Computed values

Within PBEsol, the copper titanium nitride Cu2TiN2 (P-3m1) is found to have a mean density of states in a window of roughly ±0.2 eV centred on E_F of 0.167 states/eV per atom, a Voigt–Reuss–Hill shear modulus of 96.35 GPa, a Hill-averaged Young's modulus of 248.8 GPa, a single-crystal elastic constant C11 of 381.3 GPa, a single-crystal elastic constant C12 of 128.5 GPa and a single-crystal elastic constant C13 of 144.1 GPa. Within HSE06, the cobalt silicide Co3Si (Fm-3m) is found to have a magnetic moment of 1.12 μB/atom. the calcium rhodium germanide CaRh3Ge2 (P6/mmm) (ε_[0001] = -3%, uniaxial) was studied in HSE06 (remark: doubtful: differences from other cells or methods may come from unequal k-meshes, smearings or other settings), where its mean density of states in a window of roughly ±0.2 eV centred on E_F equals 0.252 states/eV per atom. Within evGW0@r²SCAN, Si3Ge5 (R3m) (+3% equibiaxial strain in (0001), other strain components zero) is found to have a calculated E_g (direct) of 0.724 eV. the titanium tantalum silicide TiTaSi (I4/mmm) was studied in PBEsol+DMFT, where its largest long-lived d-shell local moment in the paramagnetic state equals 0.102 μB, its largest instantaneous d-shell magnetic moment equals 1.621 μB and its QP mass enhancement equals 1.096. In experiments on unstrained GaN (P63mc), the volume is 11.52 Å³/atom (diffraction). Within r²SCAN+rVV10, B1 GaN (+1.5% (110) biaxial strain) is found to have a V/N of 9.5 Å^3/atom. Within vdW-DF2, the vanadium selenide V2Se3 (C2/m) (ε_[010] = +1.6%, uniaxial) (remark: doubtful: the average over energy may be far from the value at the Fermi level itself, and can even change the other way) is found to have a mean density of states in a window of roughly ±0.2 eV centred on E_F of 0.441 states/eV per atom. Experimentally, C2H7N3O2 (P-1) has a = 4.345, b = 6.295, c = 8.543 Å (single crystal, 293 K, single-crystal X-ray diffraction, on the paper's own axes). Within r²SCAN+D3(BJ), C2H7N3O2 (P-1) is found to have a unit cell dimension a of 4.256 Å, a b of 6.265 Å, a cell length c of 8.424 Å, a calculated density of 1.630 g/cm3, an avg. NN distance r_NN of 1.126 Å and a smallest first-neighbour distance of nitrogen of 1.029 Å. C26H20N2O4Se4 (C2/c) was studied in rVV10, where its mean distance d_avg of the 2 nearest atoms from the Se site equals 1.901 Å. Within HSE06, the magnesium gallium aluminum oxide Mg2GaAl3O8 (R3m) (+1.2% (10-10) biaxial strain) is found to have a V/N of 9.7 Å^3/atom. Within PBEsol, the Sr-Pd-Au compound Sr4PdAu3 (Pmm2) (ε_[001] = -0.75%, uniaxial) is found to have a calculated bandgap of 0.00 eV. Within r²SCAN, Sr2ZrPdO6 (Fm-3m) (remark: doubtful: two programs disagree under PBEsol) is found to have a hole effective mass m_h* harmonically averaged over directions of 2.102 mₑ. Within optB86b-vdW, Ti5Nb4Al (P4/mmm) (on the lattice of Ti5W4Al) is found to have a mean density of states in a window of roughly ±0.2 eV centred on E_F of 1.552 states/eV per atom. the Nb-Mo-W compound NbMoW5 (Cm) (+3% (001) biaxial strain) was studied in MACE-MPA-0 (machine-learned potential), where its V/N equals 16.8 Å^3/atom. Ga2Al2NAs3 (P-4m2) (+2.25% equibiaxial strain in (001), other strain components zero) was studied in GAM, where its calculated E_g (direct) equals 0.544 eV. In experiments on unstrained SiO2 (quartz, P3121), the refractive index is 1.553 (at 589.3 nm, 293 K). In experiments on unstrained SiO2 (α-quartz, P3121), the exciton binding energy is 0.6 eV (single crystal, approximate, absorption edge minus first exciton peak). β-cristobalite SiO2 (I-42d) ([100]–[001] shear strain: +6.75%) was studied in HSE06+BSE, where its exciton binding energy (lowest direct state) equals 1.307 eV and its n at 589 nm including e–h interaction equals 1.522. GaBNP (C2/m) was studied in vdW-DF2, where its hole effective mass m_h* harmonically averaged over directions equals 0.623 mₑ. Nb4W5 (C2/m) was studied in PBEsol, where its mean density of states in a window of roughly ±0.2 eV centred on E_F equals 0.506 states/eV per atom. Within r²SCAN, the Ba-Mg-Ag-Au compound BaMg6Ag2Au2 (Amm2) is found to have a V/N of 22.1 Å^3/atom. Within SevenNet-l3i5 (machine-learned potential), GeSc2Se2Te2 (R-3m) is found to have a single-crystal elastic constant C44 of 3.09 GPa, a ν (Hill average) of 0.280, an isotropic aggregate V_P of 2.229 km/s, a speed of sound (shear waves, polycrystal) of 1.232 km/s and a Debye temperature from elastic constants of 131.9 K. Within r²SCAN, the platinum bismuth arsenide Pt16BiAs (C2/m) is found to have a V/N of 15.8 Å^3/atom. As measured, YAuSi (P63mc) has a volume of 20.03 Å³/atom (diffraction). Within r²SCAN, the yttrium gold silicide YAuSi (P6_3/mmc) is found to have a V/N of 20.7 Å^3/atom. In the lab, In2Te3 (F-43m) shows a volume of 35.18 Å³/atom (diffraction). Within r²SCAN+D3(BJ), the indium telluride In2Te3 (Fmm2) is found to have a V/N of 32.1 Å^3/atom. the Fe-Co-Pt-Ni compound Fe2Co3PtNi2 (Cmmm) was studied in HSE06, where its calculated bandgap equals 0.00 eV.